With HSEsol, we obtain for Ag16 In15 S16 Sb1 Se16 (space group C2) a volume of 25.5 Å³/atom.
Calculations on Cu1 Mg2 Nb2 O8 (space group C2/c) with r²SCAN yield a formation energy of -2.59 eV/atom.
Calculations on the (211) surface of Fe2VSi (space group Fm-3m) with r²SCAN yield a surface energy of 2.72 J/m2.
With r²SCAN, we obtain for B1 N3 Ti4 (space group C2/m) a shear modulus of 190 GPa and a Young's modulus of 461 GPa.
With r²SCAN, we obtain for vanadium trioxide (space group C2/c) (species: H2 O2) an energy given off on taking up H2 of 0.00 eV per molecule, a mass that the first step takes up as H2 of 0.00 %, an energy given off on taking up O2 of 5.92 eV per molecule and a mass that the first step takes up as O2 of 3.6 %.
With r2SCAN+rVV10, we obtain for As1 Ga4 Sb3 (space group P-43m) a formation energy of -0.24 eV/atom.
With r²SCAN, we obtain for the (310) face of Sc6 Se1 Te2 (space group C2/m) a work function of 3.34 eV.
With r²SCAN, we obtain for Cd2 Ge1 P4 Si1 (space group I-4) a density of 4.27 g/cm³, an energy above competing phases of 0 meV/atom and a cohesive energy of 3.26 eV/atom.
With HSE, we obtain for Cu2SnSeS2 (space group Cc) a calculated least direct gap of 0.58 eV.
With r²SCAN, we obtain for Al1 Ca2 Pd2 (space group C2/c) a formation energy of -0.79 eV/atom.
Calculations on cryolite-type sodium hexafluoronickelate(III) with r2SCAN+rVV10 yield a formation energy of -2.64 eV/atom.
Calculations on Mg3 S2 Se1 (space group P-3m1) with r²SCAN yield a shear modulus of 53 GPa and a Young's modulus of 129 GPa.
Calculations on interstitial B in ZrMoN (space group P4/nmm) with r²SCAN yield a binding energy of one added B atom of -1.35 eV, a volume that one added B atom takes up of 8.3 Å³ and a change of the cell's net moment with one B atom added of 0.00 μB.
Calculations on perovskite lanthanum indium oxide with r2SCAN+rVV10 yield a formation energy of -2.86 eV/atom.
With r²SCAN, we obtain for half-Heusler LuPtSb (space group F-43m) a net magnetic moment of 0.00 μB/atom.
With HSE, we obtain for alpha-gallium(III) phosphate (space group P3_121) a calculated least direct gap of 6.77 eV. In experiments on it, the band gap is 7.1 eV.
Calculations on Mn1 Pd5 (space group P-62m) with r²SCAN yield a density of 10.83 g/cm³, an energy above competing phases of 30 meV/atom, a cohesive energy of 4.18 eV/atom and a states at Fermi level of 0.76 per eV per atom.
Calculations on B24 O48 Sc7 W1 (space group P1) with r²SCAN yield a density of 2.81 g/cm³, an energy above competing phases of 69 meV/atom and a cohesive energy of 6.80 eV/atom.
Calculations on a dilute Cd impurity in N9 Sc1 Ti9 (space group P-1) with r²SCAN yield a heat of solution of Cd of 3.61 eV, a heat of solution of Cd at saturation of 3.61 eV and a change of volume by one atom of Cd of 5.8 Å³.
Calculations on Pa1 Ru3 Sc3 (space group I4mm) with r²SCAN yield a net magnetic moment of 0.00 μB/atom.
With r2SCAN+rVV10, we obtain for Ag3 Cs1 Se5 Tb2 (space group Cmcm) a volume of 26.0 Å³/atom. Measurements on Ag3 Cs1 Se5 Tb2 (Cmcm) find a volume of 26.14 Å³/atom (diffraction).
With r²SCAN, we obtain for the (101) surface of Rb2SeCl4 (space group I4/mmm) an ionization energy of 5.42 eV.
With r2SCANh, we obtain for Ag24ReP23S24 (space group P1) a net magnetic moment of 0.00 μB/atom.
Calculations on C1 Ge1 Ta1 V1 (space group P6_3mc) with r²SCAN yield a formation energy of -0.52 eV/atom.